First-principles data

Compound  Space group  System  Functional  Remark  Result  experiment
awaruite (Ni$_3$Fe)  -  (111) surface, slab thickness = 8.2 Å  GGA-PBE  -  WF 4.98 eV  -
Ga5AlAs6  R3  neutral Al-on-As antisite (site 3 of 4), 48-atom cell  HSE06+D3(BJ)  -  computed largest energy gap near the Fermi level 0.638 eV; computed occupied-unoccupied gap 0.220 eV; maximum spin magnetic moment on a single atom 0.105 μ_B  -
ordered Ga$_{0.5}$Al$_{0.5}$P  P$\bar{4}$m2, No. 115  neutral P-on-Al antisite defect, 32-atom supercell, elemental reference states  revPBE  doubtful: it includes the strain energy of another functional's geometry  E$_{form}$ 3.23 eV  -
HfSiO4  Cmmm  (010) surface, 6.5 Å film  GGA-PBE  -  valence band maximum below the vacuum level 7.43 eV  -
ordered Sn$_{0.5}$Ge$_{0.5}$O$_2$(100) slab  I$\bar{4}$m2, No. 119  slab thickness = 5.8 Å  AM05  -  computed direct gap E$_g$,dir 1.427 eV  -
orthorhombic HgO  -  Al-for-Hg substitution, 1 out of 16  rVV10  -  computed largest energy gap near the Fermi level 0.707 eV; computed occupied-unoccupied gap 0.000 eV  undoped HgO (montroydite, Pnma): band gap = 1.9 eV
TiVN$_2$(110) slab  P4/mmm, No. 123  slab thickness = 4.1 Å  PET-OMat-S (machine-learned potential)  -  E$_{surf}$ 0.94 J/m²  -
B2Al3P4As  R3m  Ge substituting for P (site 2 of 4), 1 in 16  r²SCAN  doubtful  energy of substitution 0.94 eV  -
Mo2S8VW  #25  -  LDA  -  computed VBM–CBM gap 0.00 eV  -
ordered W$_{0.5}$Mo$_{0.5}$O$_3$  P4mm, No. 99  -  GGA-PBE  -  unit-cell edge length a 5.312 angstrom  -
β-Ge$_3$N$_4$  -  -  GGA-PBEsol  -  mean high-frequency relative permittivity 5.186; directionally averaged long-wavelength refractive index 2.277; birefringence Δn (n$_e$ − n$_o$) 0.026  Ge3N4 (Fd-3m): refractive index = 2.4 (Brillouin scattering combined with laser ultrasonics)
TiCo2Mn  Fm-3m  (110) surface, 8.0 Å film  RPBE  doubtful: it includes the strain energy of another functional's geometry  E$_{surf}$ 1.90 J/m²  -
stage-2 lithiated graphite (LiC$_{12}$)  -  two-dimensional structure, 1 layer thick  r²SCAN  doubtful: it includes the strain energy of another functional's geometry  energy of cleavage 0.13 J/m²  -
thenardite-type Ag$_2$SO$_4$  -  -  LDA  doubtful: it includes the strain energy of another functional's geometry  enthalpy of formation -1.07 eV/atom  formation enthalpy = -715 kJ/mol (orthorhombic, 298 K)
CdI2-type PtO$_2$  -  two-dimensional structure, number of layers: 2  r2SCAN+D3(BJ)  -  CBM effective mass 1.08 m₀  -
Al$_2$InGaO$_6$  R3, No. 146  -  GW (G0W0 from PBE)  -  computed VBM–CBM gap 4.99 eV  -